Calculated properties

Q: What does DFT-LDA give for VFeIrNi (Pmmm) (+1% biaxial strain in the (001) plane) (remark: doubtful)?
A: The density of states N(E) averaged over approximately E$_{F}$ ± 0.2 eV is 0.667 states/eV per atom, the ⟨v$_{F}$⟩ is 3.004 10⁵ m/s, the spin polarization near the Fermi level is -38.69 % and the maximum atom-resolved spin moment is 1.904 μ_B.

Task: estimate the WC result for PbZrO3 (R-3c).
Answer: calculated VBM–CBM gap 2.67 eV

Task: estimate the HSE result for GeSn$_{2}$Zn$_{3}$O$_{6}$ (P4mm).
Answer: calculated VBM–CBM gap 2.26 eV

Task: estimate the GGA-PBEsol result for In$_{6}$NP$_{4}$As (P3m1).
Answer: lowest optical-branch frequency at the BZ center (negative for an imaginary mode) 29.12 cm-1

Q: What does PET-OMat-S (machine-learned potential) give for AgSn$_{5}$Sb$_{4}$ (I4/mmm)?
A: The atomic volume is 28.8 Å³ per atom.

Q: What does GGA-PBEsol give for BeCdHgS$_{3}$ (Cm)?
A: The formation energy from the elements is -0.58 eV per atom.

Task: estimate the HSE result for V$_{2}$Ir (I4/mmm).
Answer: density of states N(E) averaged over approximately E$_{F}$ ± 0.2 eV 0.828 states/eV per atom and ⟨v$_{F}$⟩ 4.332 10⁵ m/s

Task: estimate the GGA-PBEsol result for CuGaSnSe$_{4}$ (I-4).
Answer: atomic volume 24.3 Å³ per atom

Task: estimate the GGA-PBEsol result for Fe$_{8}$Pt$_{6}$CoPd (P-1) (at 15 GPa).
Answer: atomic volume 12.3 Å³ per atom

Q: What does GGA-PBEsol give for Zr$_{5}$Au$_{3}$ (P4/mmm)?
A: The formation energy from the elements is -0.46 eV per atom.

Task: estimate the rev-vdW-DF2 result for MoSSe (Pm).
Answer: harmonic average of the effective mass of holes over crystal directions 0.886 m_e

Task: estimate the r²SCAN result for Sn$_{7}$Si$_{2}$C$_{3}$ (P3m1) (at 6 GPa).
Answer: atomic volume 19.5 Å³ per atom

Task: estimate the SevenNet-0 (machine-learned potential) result for LiRuO$_{3}$ (P2$_{1}$/m).
Answer: atomic volume 12.4 Å³ per atom

Task: estimate the SOGGA result for Cu$_{2}$HgSnSe$_{2}$Te$_{2}$ (P1).
Answer: density of states N(E) averaged over approximately E$_{F}$ ± 0.4 eV 0.164 states/eV per atom

Q: What does PET-OMat-S (machine-learned potential) give for MnVPt6Ni (Fmm2)?
A: The B$_{0}$ is 196 GPa.

Task: estimate the r2SCAN+D3(BJ) result for C$_{6}$Br$_{3}$F$_{3}$ (C2/c) (remark: doubtful).
Answer: harmonic average of the effective mass of holes over crystal directions 3.342 m_e

Q: What does HSE06+D3(BJ) give for O (oxygen) (Cmcm) (started as Cmcm) (remark: doubtful: it relaxed to a cell whose proportions differ from the given one's by over 8%)?
A: The calculated VBM–CBM gap is 2.34 eV.

Q: What does revTPSS give for Cs$_{2}$RbTaOF$_{5}$ (I4mm) (remark: doubtful: a missing or small moment may come from starting with too little spin, or none)?
A: The density of states N(E) averaged over approximately E$_{F}$ ± 0.2 eV is 0.550 states/eV per atom.

Task: estimate the AM05 result for CoIr$_{2}$Ge$_{4}$ (C2/m).
Answer: net spin moment 0.05 μ_B/atom

Task: estimate the r²SCAN result for Co$_{2}$Hf$_{3}$Si$_{4}$ (C2/m).
Answer: atomic volume 14.8 Å³ per atom

Task: estimate the PET-OMat-S (machine-learned potential) result for Ni$_{4}$ZnGaN$_{2}$ (P-6m2).
Answer: VRH shear modulus G 49.96 GPa, Young's modulus E in the Hill approximation 135.0 GPa, C11 190.8 GPa, C12 111.0 GPa, C13 131.9 GPa and C33 248.6 GPa

Task: estimate the GGA-PBEsol result for ScAgZn$_{4}$ (P6$_{3}$mc).
Answer: formation energy from the elements -0.22 eV per atom

Q: What does PET-MAD-S 1.6+D3(BJ) (machine-learned potential) give for La$_{2}$Te$_{2}$HF (P-6m2)?
A: The atomic volume is 23.3 Å³ per atom.

Task: estimate the GGA-PBEsol result for SrLa$_{2}$SnO$_{6}$ (R3) (R3 order with 71% unlike pairs) (remark: doubtful: a label or description may not fit the structure that was computed).
Answer: atomic volume 15.6 Å³ per atom

Task: estimate the vdW-DF2 result for Pt$_{3}$Pd$_{2}$In (Fddd) (-3% biaxial strain in the (001) plane).
Answer: density of states N(E) averaged over approximately E$_{F}$ ± 0.4 eV 0.823 states/eV per atom

Q: What does HSE06+D3(BJ) give for SeO$_{2}$ (selenious anhydride) (P4$_{2}$/mbc) (at 1.5 GPa)?
A: The strong-absorption onset (α = 10 μm⁻¹) is 5.402 eV, the spectral reflectance at 589 nm is 11.84 %, the 589 nm refractive index is 2.049, the extinction coefficient k at 589 nm is 0.000, the 193 nm refractive index is 2.852 and the extinction coefficient k at 193 nm is 1.137.
Experiment gives SeO2 (P42/mbc) at ambient pressure a refractive index of 1.76 (at 589 nm).

Task: estimate the HSE06+D3(BJ) result for C$_{2}$H$_{6}$N$_{4}$Se$_{2}$ (P2$_{1}$/c) (+1.5% biaxial strain in the (001) plane, other dimensions held).
Answer: calculated VBM–CBM gap 2.15 eV

Q: What does GGA-PBEsol give for HgCdZnSe3 (Imm2)?
A: The atomic volume is 26.4 Å³ per atom.

Q: What does GGA-PBEsol give for Sn2TiO4 (P42/mbc) (+3% uniaxial strain along [110], other dimensions held)?
A: The calculated E$_{g}$^dir is 1.153 eV.
Measurements on unstrained Sn2TiO4 (P42/mbc) find a band gap of 1.5 eV (powder, surface photovoltage spectroscopy).

Q: What does MS-PBEl give for Cd$_{3}$Hg$_{2}$SSe$_{4}$ (R3m) (+1% uniaxial strain along [0001])?
A: The E$_{strain}$ is 0.452 meV/atom and the applied uniaxial stress (σ > 0 for tension) is 0.616 GPa.

Q: What does MACE-MPA-0 (machine-learned potential) give for Lu$_{6}$TaO$_{12}$ (R-3)?
A: The atomic volume is 12.9 Å³ per atom.

Task: estimate the GGA-PBEsol result for Mn$_{5}$Co$_{6}$Si (Immm) (+4.5% biaxial strain in the (001) plane, other dimensions held).
Answer: maximum atom-resolved spin moment 2.841 μ_B and mean in-plane stress (negative in compression) 19.36 GPa